Simulation summary

DFT-LDA run on AlNi2Ti2P (R3m, No. 160) finished: mean electron effective mass = 0.78 electron masses
mBJ run on Ga2CdS4 (Fd-3m, No. 227), +2.4% strain along [001], no Poisson relaxation finished: mean electron effective mass = 0.33 electron masses [experiment: unstrained Ga2CdS4 (I-4): electron mass = 0.19 m_e (single crystal, in the basal plane, 10 K, analysis of measured exciton spectra)]
WC run on cubic double perovskite WZnBa2O6, +2.4% [110] uniaxial strain (remark: doubtful) finished: mean electron effective mass = 1.40 electron masses
DFT (PBE) run on Zn2CdMgO4 (P4mm, No. 99) finished: mean electron effective mass = 0.21 electron masses
DFT (PBE) run on alpha-Si3N4, +1.5% biaxial strain parallel to (0001) finished: mean electron effective mass = 0.74 electron masses [experiment: Si3N4 (amorphous): electron mass = 0.5 m_e (film, approximate value)]
optB88-vdW run on MoWO6 (Pm, No. 6), +2.4% biaxial strain parallel to (001) (remark: doubtful) finished: mean electron effective mass = 1.10 electron masses
DFT (PBE) run on SnSiO4 (P21, No. 4), +3% [010] uniaxial strain finished: mean electron effective mass = 0.60 electron masses
DFT (PBE) run on Mg2GeZn2O5 (R3m, No. 160), in the Mg2CdZn2O5 lattice finished: mean electron effective mass = 0.28 electron masses
DFT-LDA run on SnCdGe2O7 (C2, No. 5) finished: mean electron effective mass = 0.24 electron masses
revPBE+D3(BJ) run on Cu2PbO2 (C2/c), -2.25% biaxial strain in the (001) plane finished: mean electron effective mass = 0.41 electron masses
DFT (PBEsol) run on monoclinic GaAlO3 (C2/m), +4.5% shear strain between [001] and [010] finished: mean electron effective mass = 0.32 electron masses
DFT (PBEsol) run on Al2GaInSb4 (Pmm2, No. 25) finished: mean electron effective mass = 0.12 electron masses
vdW-DF-cx run on Al3As2Sb (P3m1, No. 156) finished: mean electron effective mass = 0.33 electron masses
r²SCAN+rVV10 run on SnMgK2F6 (C2/m, No. 12) (remark: doubtful) finished: mean electron effective mass = 0.89 electron masses
r2SCAN meta-GGA run on MoWSeTe2S (P3m1, No. 156) (remark: doubtful) finished: mean electron effective mass = 0.91 electron masses
GLLB-SC run on CdS (P63mc, No. 186), -0.5% biaxial strain parallel to (10-10) finished: mean electron effective mass = 0.17 electron masses [experiment: unstrained CdS (wurtzite, zincblende): electron mass = 0.21 m_e (300 K)]
DFT (PBEsol) run on AlGa4As5 (Imm2, No. 44), -2.25% [100] uniaxial strain finished: mean electron effective mass = 0.04 electron masses
PW91 run on LaYO3 (C2/m), -2% biaxial strain in the (001) plane finished: mean electron effective mass = 1.37 electron masses
DFT (PBE) run on TlKPb2I6 (P4/mmm) finished: mean electron effective mass = 0.15 electron masses
DFT (PBEsol) run on Pt2AlAgF12 (P-1, No. 2) (remark: doubtful) finished: mean electron effective mass = 3.92 electron masses
DFT (PBE) run on monoclinic HfO2 (P21/c), +5.4% shear strain between [100] and [010] finished: mean electron effective mass = 1.53 electron masses
PBE+U run on LaCuOS (P4/nmm), +1.5% biaxial strain in the (110) plane finished: mean electron effective mass = 0.34 electron masses
DFT-LDA run on Mo4SeTe7 (Pm, No. 6), under biaxial strain of +3% in the (001) plane, other dimensions fixed finished: mean electron effective mass = 0.76 electron masses
DFT (PBEsol) run on LiLaNb2O7 (I-4m2) finished: mean electron effective mass = 0.50 electron masses
DFT (PBE) run on α-quartz SiO2 (remark: doubtful: the differences between the cells may be largely numerical noise or rounding) finished: mean electron effective mass = 0.54 electron masses [experiment: SiO2 (amorphous): electron mass = 0.5 m_e (film, tunnelling effective mass, thermally grown thin oxide, Fowler-Nordheim tunnelling)]
r2SCAN meta-GGA run on YIn3Sc4N8 (Pm, No. 6), under biaxial strain of +1.6% in the (001) plane, other dimensions fixed finished: mean electron effective mass = 0.47 electron masses
DFT (PBEsol) run on KLaO2 (P63/mmc, No. 194) finished: mean electron effective mass = 0.54 electron masses
TPSS run on PtK2Cl6 (Fm-3m, No. 225), in the K2PtBr6 lattice finished: mean electron effective mass = 1.14 electron masses
WC run on Al2InYN4 (Cm, No. 8) finished: mean electron effective mass = 0.20 electron masses
PBE+D3 run on Si3N2O3 (Cmc21, No. 36) finished: mean electron effective mass = 0.59 electron masses
PBE+D3(BJ) run on Zn5Mg3O8 (P3m1, No. 156) finished: mean electron effective mass = 0.26 electron masses
AM05 run on LuYO3 (P3m1, No. 156) finished: mean electron effective mass = 0.79 electron masses